barium manganese arsenide (space group I4/mmm); PBE; local spin moment on Mn: 3.37 μ_B; vs measured: ordered moment = 3.9 μB (ThCr2Si2 type, for Mn)
tetragonal CsPb$_{2}$Br$_{5}$, geometry from r2SCAN plus rVV10 nonlocal correlation; CAM-B3LYP; calculated E$_{g}$^dir: 6.77 eV